Calculated properties

PET-OMat-S (machine-learned potential) predicts that the titanium aluminum nitride Ti2AlN (P63/mmc) (under uniaxial strain of +1.6% in the [0001] direction) has a strain energy per atom of 2.617 meV atom⁻¹ and a uniaxial stress (tension positive) of 3.828 GPa. DFT-PBEsol gives Zr2MnFeIr2Al2 (P-4m2) a GH of 92.01 GPa, a Hill-averaged Young's modulus of 239.5 GPa, a single-crystal elastic constant C11 of 329.2 GPa, a single-crystal elastic constant C12 of 125.1 GPa, a single-crystal elastic constant C13 of 146.9 GPa and a single-crystal elastic constant C33 of 314.6 GPa. r²SCAN+rVV10 predicts that Sn2ZrSe5Te (P3m1) (on the lattice of Sn2TiSe5Te) has an average nearest-neighbor distance of 2.719 angstrom and a mean distance d_avg of the 6 nearest atoms from the Zr site of 2.691 angstrom. DFT-PBEsol predicts that the scandium titanium hafnium nitride ScTiHfN (P-3m1) (remark: without LO-TO splitting) has an ω_max(Γ) of 543 cm-1. MEAM (force field) gives V2Pt3 intermetallic (Immm) (ε_biax = -3% in the (100) plane) a strain energy per atom of 44.76 meV atom⁻¹ and a ⟨σ∥⟩ (tension positive) of -11.51 GPa. DFT-r2SCAN predicts that the yttrium nickel zinc nitride Y3Ni3Zn2N2 (R-3m) has an a-axis length of 6.518 angstrom, a lattice parameter c of 25.66 angstrom, a mass per unit volume of 6.349 g/cc and an average nearest-neighbor distance of 2.149 angstrom. MACE-MPA-0 (machine-learned potential) predicts that Mn2Fe3Pt3 intermetallic (R3m) has a GH of 60.24 GPa, a Hill-averaged Young's modulus of 157.1 GPa, a Poisson's ratio from the Hill-averaged bulk and shear moduli of 0.304, an isotropic aggregate VP of 4.066 km s⁻¹, a vt (polycrystal) of 2.157 km s⁻¹ and a Debye temperature derived from elastic moduli of 299.0 K. PET-OMat-S (machine-learned potential) gives FeCo4In5 (P4/mmm) a V/N of 15.5 A^3/atom. DFT-PBEsol predicts that the cesium potassium niobium oxide CsKNb2O6 (Amm2) (remark: doubtful) has an orientationally averaged effective hole mass (harmonic average) of 1.660 m_0. PET-OMAD-S (machine-learned potential) gives the tin germanide SnGe (F-43m) a compression modulus of 49 GPa. DFT-HSE06 predicts that Ba2GeTe3 (P-3m1) (on the lattice of Ba2SnTe3) has a theoretical band gap of 1.79 eV. DFT-PBEsol gives the cesium ytterbium oxide CsYbO2 (R-3m) (remark: 4f levels left out) an orientationally averaged effective hole mass (harmonic average) of 0.988 m_0. DFT-HSE06 gives the chromium vanadium phosphide CrV3P4 (Pm) a theoretical band gap of 0.00 eV. DFT-PBEsol predicts that the terbium platinum arsenide TbPtAs (F-43m) has a V/N of 21.3 A^3/atom. vdW-DF-C09 gives Ti2TaIr intermetallic (P42/mmc) a density of states within about 0.2 eV of the Fermi energy of 1.053 states/eV per atom. DFT-PBEsol gives Pd3Au2Ga2 (C2/m) a density of states within about 0.2 eV of the Fermi energy of 0.347 states/eV per atom. DFT-PBEsol gives the cesium potassium palladium selenide CsKPdSe2 (Imm2) an orientationally averaged effective hole mass (harmonic average) of 0.906 m_0, a GH of 11.80 GPa, a Hill-averaged Young's modulus of 31.19 GPa, a Poisson's ratio from the Hill-averaged bulk and shear moduli of 0.322 and an isotropic aggregate VP of 3.007 km s⁻¹. PET-OMAD-S (machine-learned potential) predicts that the tungsten germanide W3Ge (Pm-3n) has a V/N of 15.1 A^3/atom. PET-MAD-S 1.6+D3(BJ) (machine-learned potential) gives ZrSn2S4Se2 (C2/m) a V/N of 24.0 A^3/atom. B3PW91 gives the cesium rhodium fluoride Cs3RhF6 (C2/m) (under uniaxial strain of -1% in the [010] direction) a theoretical band gap of 4.79 eV. DFT-PBEsol predicts that HgCdSeTe (R3m) (on the lattice of HgZnSeTe) has an average nearest-neighbor distance of 2.596 angstrom and a mean distance d_avg of the 4 nearest atoms from the Cd site of 2.653 angstrom. DFT-r2SCAN gives PbCu3Te2Se2 (Fmm2) a density of states within about 0.2 eV of the Fermi energy of 0.501 states/eV per atom. DFT-r2SCAN predicts that SiN (Pnnm) has a theoretical band gap of 2.06 eV. When WSe2 (P63/mmc) is measured, the smallest direct gap is 1.62 eV (spectroscopic ellipsometry). HSE06+D3 predicts that the tungsten selenide WSe2 (P-6m2) has a theoretical minimum direct band gap of 2.142 eV. In experiments on TiOCl (Pmmn), a = 3.365 Å (short in-plane axis, on the paper's own axes). In experiments on unstrained TiOCl (FeOCl type, Pmmn), the density is 3.14 g/cm³ (293 K, pycnometry). r²SCAN+D3(BJ) predicts that TiOCl (Pmmn) (under uniaxial strain of -2.25% in the [010] direction) has an a-axis length of 3.238 angstrom, a b-axis lattice constant of 3.899 angstrom, a lattice parameter c of 7.535 angstrom, a mass per unit volume of 3.467 g/cc, an average nearest-neighbor distance of 2.103 angstrom and a shortest Ti–neighbor distance in the first coordination shell of 1.954 angstrom. PET-OMAD-S (machine-learned potential) predicts that HfSiC2 (R3m) (under uniaxial strain of +0.75% in the [0001] direction) has a V/N of 13.1 A^3/atom. DFT-r2SCAN gives LaScOS2 (P4/nmm) a formation energy of -2.78 eV per atom. DFT-HSE06 gives the barium aluminum vanadium oxide BaAl2V2O8 (P-3) a magnetic moment of 0.15 Bohr magnetons per atom. rigid-ion Morse (force field) predicts that Mg2Zn3O5 (Imm2) has a lowest zone-center optical phonon frequency (negative if imaginary) of 75.08 cm-1. DFT-r2SCAN predicts that the indium lead telluride InPbTe2 (P4/mmm) has a V/N of 32.9 A^3/atom. PET-OMat-S (machine-learned potential) predicts that Ru5Al3 intermetallic (Cmmm) (remark: not the ground state) has a V/N of 13.8 A^3/atom. MGGAC predicts that the calcium rhodium zinc oxide Ca2RhZnO6 (C2/m) (at a pressure of 5 GPa) has a magnetic moment of 0.30 Bohr magnetons per atom.